Calculated properties

[LDA] Ba2CoN2 (space group I4/mmm, No. 139), (001) face, 12.7 Å film: density of states within about 0.2 eV of the Fermi level = 0.572 states/eV per atom, spin polarisation near the Fermi level = 82.11 %, largest spin moment on one atom = 0.701 μB, magnetocrystalline anisotropy (positive for an easy axis) = -0.017 meV/atom, magnetocrystalline anisotropy per area of the film (positive for an easy axis) = -0.176 mJ/m², orbital moment of the most magnetic element = -0.003 μB
[vdW-DF-cx] VW2 (space group I4/mmm) (remark: doubtful: it includes the strain energy of another functional's geometry): formation energy = -0.09 eV/atom
[HSE06] MoTi5 (space group P-1, No. 2), (001) face, 6.6 Å film (remark: doubtful: it includes the strain energy of another functional's geometry): surface energy = 2.11 J/m2
[HSE06] CsRbIn2O2 (space group Cm), (010) surface, 3.6 Å film (remark: doubtful: the cells may differ in a second way, such as a distortion that only some of them made, so their differences needn't come from the stated change): theoretical band gap = 2.28 eV
[PBEsol] BaO2Sr (space group P-6m2, No. 187), (11-20) face, 7.3 Å film: surface energy = 0.70 J/m2
[PBEsol] Br3CsIn (space group Fm-3m, No. 225), (110) face, 16.1 Å film: electron affinity = 4.49 eV
[MS-PBEl] In6La5Y (space group Immm, No. 71) (remark: doubtful: it includes the strain energy of another functional's geometry): formation energy = -0.59 eV/atom
[rigid-ion Morse (force field)] forsterite (magnesium orthosilicate): volume = 10.6 Å³/atom; vs experimental value: volume 10.31 Å³/atom (77 K, diffraction)